First-principles data

Crystal, Symmetry, System, experimental value, Theory, Remark, Result
Ca4HgPb2, "R-3m, #166", -, -, PET-MAD-S 1.6 (machine-learned potential), -, formation energy from the elements -0.7 eV atom⁻¹
SmNiRuGe2, I-4m2, at 4.5 GPa, -, PBEsol+U, -, magnetic moment 1.2 μB per atom
GdCdGa, "P6_3/mmc, #194", -, -, r²SCAN, -, N(E) within ~0.2 eV of EF 0.397 states/eV per atom; spin polarization near EF -8.64 %; maximum atom-resolved spin moment 6.949 μ_B
MnFeCo20Cu2, Amm2, -, -, HSE06, doubtful: it includes the strain energy of another functional's geometry, formation energy from the elements 0.1 eV atom⁻¹
CaIrGaSn, "Cmc2_1, #36", at p = 0.5 GPa, -, r2SCAN+SOC, -, N(E) within ~0.2 eV of EF 0.441 states/eV per atom
MoAg2, "Immm, #71", -, -, EAM (force field), without LO-TO splitting, maximum zone-center phonon frequency (no LO-TO splitting) 170 cm^-1
MnSO4, Cmcm, -1.2% biaxial strain in the (001) plane, "unstrained MnSO4 (orthorhombic, Cmcm): ordered moment = 4.8 μB (for Mn, 4.2 K)", optB86b-vdW, -, maximum atom-resolved spin moment 4.532 μ_B
Ru5Au, P4/mmm, -, -, HSE06, -, formation energy from the elements 0.3 eV atom⁻¹
Mo3Rh4Ni, "Cmm2, #35", -, -, PET-OMat-S (machine-learned potential), -, G_Hill 94.90 GPa; VRH-averaged elastic modulus E 250.7 GPa; polycrystalline Poisson's ratio ν (Hill average) 0.321; polycrystalline longitudinal elastic wave velocity vl 5.719 km s⁻¹; aggregate shear-wave velocity VS 2.939 km s⁻¹; elastic Debye temperature θD 403.5 K
Nb2PtCo3, "R-3m, #166", "+2% uniaxial deformation along [1-100], cell otherwise fixed", -, r²SCAN, -, N(E) within ~0.2 eV of EF 1.433 states/eV per atom; strain energy 6.695 meV atom⁻¹; uniaxial stress σ (positive in tension) 8.061 GPa
SrRuFeO6, P-31c, -3% biaxial strain in the (0001) plane, -, GGA-PBEsol, doubtful: the gap is so narrow that the bands may be crossed or inverted, theoretical band-gap energy 0.0 eV
CdIn2O4 (cadmium indate), "R3m, #160", -, -, r²SCAN, -, elastic stiffness c33 225.1 GPa; elastic stiffness c44 39.29 GPa; polycrystalline Poisson's ratio ν (Hill average) 0.358; polycrystalline longitudinal elastic wave velocity vl 5.498 km s⁻¹; aggregate shear-wave velocity VS 2.585 km s⁻¹; elastic Debye temperature θD 360.3 K
fergusonite yttrium niobate, "C2/c, #15", +3.38% [100]/[010] shear strain, -, GGA-PBEsol, doubtful, me* 1.34 mₑ
R-niobium pentoxide, -, -1.5% (100) biaxial strain, unstrained Nb2O5 (C2/m): volume = 14.64 Å³/atom (diffraction), r2SCAN+rVV10, -, mean atomic volume 14 Å^3/atom
Zr5W3, P4/mmm, -, -, r²SCAN, -, ρ 10.44 g/cm³; nearest-neighbor distance averaged over all atoms 2.861 Å; lattice parameter a 3.401 Å; cell parameter along the c axis 13.85 Å; d_avg (Zr site to first-shell neighbours) 3.165 Å
NbTe2 (niobium ditelluride), "P-6m2, #187", "-3% uniaxial deformation along [1-100], cell otherwise fixed", -, r2SCAN+D3(BJ)-ATM, -, N(E) within ~0.4 eV of EF 0.735 states/eV per atom
Ca2ScFe3O8, "Cm, #8", -, -, GGA-PBEsol, -, N(E) within ~0.4 eV of EF 0.533 states/eV per atom; spin polarization near EF -49.38 %; maximum atom-resolved spin moment 3.474 μ_B
V9MoW, "Cm, #8", -, -, r²SCAN, -, mean atomic volume 14 Å^3/atom
Al3S4, "P-43m, #215", -, -, r²SCAN, -, ρ 2.463 g/cm³; nearest-neighbor distance averaged over all atoms 2.281 Å; lattice parameter a 5.205 Å; minimum pair distance r_min around Al sites 2.281 Å
Ni5Cu, "P-6m2, #187", "(0001) biaxial strain, ε∥ = +1.5%, ε⊥ = 0", -, LDA, -, N(E) within ~0.2 eV of EF 1.721 states/eV per atom; spin polarization near EF -77.29 %; maximum atom-resolved spin moment 0.636 μ_B; magneto-crystalline anisotropy energy per atom (positive values indicate an easy axis) -0.007 meV atom⁻¹; K_MCA (> 0 for an easy axis) -0.111 MJ/m³; orbital magnetic moment of the most magnetic element 0.045 μ_B
ScGa3Al3Sb7, "R3m, #160", -, -, HSE06, -, theoretical band-gap energy 1.0 eV
La2MnCo3P4, P-4m2, -, -, HSE06, -, lowest optical-branch frequency at the BZ center (negative for an imaginary mode) 106.3 cm^-1
Co4PtAl5, P4/mmm, -, -, SevenNet-l3i5 (machine-learned potential), -, elastic stiffness c44 88.05 GPa; polycrystalline Poisson's ratio ν (Hill average) 0.341; polycrystalline longitudinal elastic wave velocity vl 5.935 km s⁻¹; aggregate shear-wave velocity VS 2.916 km s⁻¹; elastic Debye temperature θD 423.6 K
Au3Ni4, "C2/m, #12", FM spin arrangement, -, r²SCAN, -, N(E) within ~0.4 eV of EF 0.989 states/eV per atom; spin polarization near EF -66.62 %; maximum atom-resolved spin moment 0.669 μ_B
corundum-type indium sulfide, -, +3.6% [11-20]/[1-100] shear strain, "unstrained In2S3 (β, I41/amd): smallest direct gap = 2.0 eV (300 K, optical)", HSE06, -, theoretical minimum vertical band gap 1.662 eV; hole effective mass (harmonic mean over directions) 0.629 mₑ; strain energy 2.536 meV atom⁻¹; σ_shear 1.019 GPa
RuCo2NiAl2, "P3m1, #156", -, -, GGA-PBEsol, -, magnetic moment 0.3 μB per atom
Cs2KNi2F7, I4/mmm, -, -, r²SCAN, -, magnetic moment 0.0 μB per atom
TaRhNiZn, "I-4m2, #119", using the TaRhPtZn cell parameters, -, r²SCAN, -, magnetic moment 0.0 μB per atom
NbMnPtAl, "F-43m, #216", -, -, LDA, -, formation energy from the elements -0.4 eV atom⁻¹
C34H44, P-1, at 1.5 GPa, -, HSE06+D3, -, theoretical band-gap energy 2.1 eV
LuVBiO, "Pmma, #51", -, -, r2SCAN+D3(BJ), -, mean atomic volume 21 Å^3/atom
HfScIr2, "P4_2/mmc, #131", "+3.6% uniaxial deformation along [100], cell otherwise fixed", -, GGA-PBEsol, -, strain energy 12.96 meV atom⁻¹; uniaxial stress σ (positive in tension) 7.730 GPa